DFT results

When Zr2Ge in I4/mcm is calculated with PBEsol with the coupling to phonons, the electronic heat capacity coefficient γel is 4.29 mJ/(mol K²).

When Th₂NbN₃ in Immm is calculated with r²SCAN+rVV10, the net magnetization is 0.00 μB per atom.

When CsLi₅S₃ in Pnnm is calculated with DFT-r2SCAN, the mean atomic volume is 20.3 Å3/atom.

We ran r²SCAN+rVV10 on Ca₃MgSi₂ in Pmc2₁ and found that its effective hole mass mh* along the direction of largest mass is 1.63 mₑ, its splitting between the top two valence bands at the VBM is 0.34 eV, its minimum interband spacing to the next-higher band over near-edge electron states is 0.28 eV, its smallest separation ΔE_min to the next band for near-edge hole states is 0.23 eV, its larger of the average electron and hole effective masses is 0.67 mₑ and its electron vs. hole anisotropy contrast is 39.0.

We ran DFT-HSE06 on K₂Mn₂SbP in P4mm and found that its calculated VBM–CBM gap is 1.47 eV.

When NbAu₂ in P6/mmm is calculated with DFT-r2SCAN, the mean atomic volume is 17.2 Å3/atom. When NbAu2 (P6/mmm) is measured, the volume is 16.69 Å³/atom (diffraction).

We ran r²SCAN+rVV10 on NaIn3Se3 in Pnnm and found that its mass density is 5.38 g cm⁻³, its energy above the lowest-energy combination of other phases is 3 meV atom⁻¹ and its atomization energy per atom is 3.22 eV per atom.

When NdS in Fm-3m is calculated with DFT-r2SCAN, the ΔEf is -2.32 eV per atom. Measurements on it find a formation enthalpy of -464 kJ/mol (298 K, solution calorimetry).

We ran HSE06, of the electrons alone, at long wavelengths on tetragonal YOCl and found that its birefringence magnitude is 0.063 and its refractive index n is 1.960.

We ran DFT-HSE06 on TeCl in R3̄m and found that its calculated VBM–CBM gap is 1.38 eV.

When RaSr in Pm3̄m is calculated with DFT-PBEsol, the Allen–Dynes logarithmic average frequency is 3.7 meV and the λ⟨ω²⟩ is 6 meV².

When tetragonal PbTiO3 in P4mm is calculated with r²SCAN+rVV10, averaged at 300 K, the average hole effective mass is 0.52 mₑ.